We ran r2SCAN+U+rVV10 on Cl2O2W (Pmc2_1) and found that its V/N is 20.6 Å^3/atom. In the lab, CuNaO (I4/mmm) shows a volume of 15.27 Å³/atom (diffraction). When CuNaO (I4/mmm) is calculated with DFT-r2SCAN, the V/N is 14.8 Å^3/atom.